First-principles data

Compound; Space group; System; experiment; Functional; Remark; Result
intermetallic Ba₂Ag; Amm2; -; -; MS-B86bl; -; atomic volume 48.9 A^3/atom
In₅P₄Sb; Cm; +2% [100] uniaxial strain; -; r2SCAN; -; theoretical direct band gap 0.306 eV
magnesium rhodium phosphide (Mg₂Rh₂P); P4/mbm; -; -; PBEsol; doubtful: the cell is unstable against strain in DFT; "elastic stiffness constant C11 186.5 GPa; elastic stiffness constant C12 207.1 GPa; elastic stiffness constant C13 66.02 GPa; elastic stiffness constant C33 175.8 GPa; elastic stiffness constant C44 39.12 GPa"
RbPBr₆; C2/m; -; -; r2SCAN; -; average electron effective mass 0.59 m_e
RbLi₂SbBr₆; R3̄; ε_biax = -0.8% in the (0001) plane; -; MS2; -; atomic volume 34.0 A^3/atom
intermetallic NbNi₂Cu; I4/mmm; -; -; MACE-MPA-0 (machine-learned potential); -; atomic volume 12.8 A^3/atom
TiAs₂O₆F₂; P3̄; -; -; LDA; -; atomic volume 13.4 A^3/atom
Sr₂Zn₂OSe₂F₂; I4/mmm; -; -; r2SCAN; -; static relative permittivity 23.2
Li2CrOCl5; Cm; -; -; PBEsol+U; -; highest spin magnetic moment among all atomic sites 1.254 Bohr magnetons
PbSiGe₂; C2/m; +2% [010] uniaxial strain; -; PBEsol; -; "density of states within about 0.2 eV of the Fermi energy 0.079 states/eV per atom; strain-induced change in total energy 2.441 meV atom⁻¹; σ_uniaxial (tensile > 0) 1.511 GPa"
intermetallic Sc₄Ru₃Ir; Im3̄m; -; -; PBEsol; -; "density of states within about 0.4 eV of the Fermi energy 0.740 states/eV per atom; shear modulus (VRH average) 69.88 GPa; Young's modulus (Voigt–Reuss–Hill average) 183.6 GPa; highest zone-center phonon frequency of the computed cell 280.4 cm⁻¹; mixing energy relative to ScIr and ScRu in the Pm3̄m structure -24.71 meV atom⁻¹; Poisson's ratio (Hill) 0.314"
AlB₂N₃; I4̄m2; under an applied pressure of 12 GPa; -; r2SCAN; without LO-TO splitting; highest-frequency Γ mode without LO–TO splitting 1164 cm⁻¹
beryllium zinc telluride (BeZnTe₂); R3m; ε_biax = +1.2% in the (0001) plane; -; mBEEF; -; atomic volume 26.1 A^3/atom
sodium yttrium bismuth oxide (Na₂YBiO₄); P2/m; under an applied pressure of 5 GPa; -; SevenNet-l3i5 (machine-learned potential); -; atomic volume 14.0 A^3/atom
wurtzite ZnTe; -; -; volume 27.59 Å³/atom (diffraction); MS0; -; atomic volume 28.4 A^3/atom
intermetallic Ru₂CuAl; Pmmm; -; -; PET-OMAD-S (machine-learned potential); without LO-TO splitting; highest-frequency Γ mode without LO–TO splitting 329 cm⁻¹
chalcopyrite CuBSe₂; -; -; -; PBEsol; -; formation energy per atom -0.13 eV/atom
Zr2PtH2; I4/mmm; -; -; vdW-DF2; -; atomic volume 14.0 A^3/atom
BaSrAu₄Ag₂Zn₄; C2/m; under an applied pressure of 3 GPa; -; PBEsol; -; lowest zone-center optical phonon frequency (negative if imaginary) 35.07 cm⁻¹
Hg₄SSeTe₂; I4̄2m; -1.2% [110] uniaxial strain; -; r2SCAN; -; atomic volume 31.4 A^3/atom
strontium aluminum oxide (SrAl₂O₄); Pnma; in the CaAl₂O₄ lattice; -; PBEsol; -; static relative permittivity 10.3
SrZnC₂O₆; R3̄; -; -; r2SCAN; -; atomic volume 11.6 A^3/atom
La4O4TeS; Cmmm; +1.6% biaxial strain in the (100) plane; -; r2SCAN; without LO-TO splitting; highest-frequency Γ mode without LO–TO splitting 530 cm⁻¹
Ti₂SiGe₃; P3m1; -; -; optB86b-vdW; -; atomic volume 23.9 A^3/atom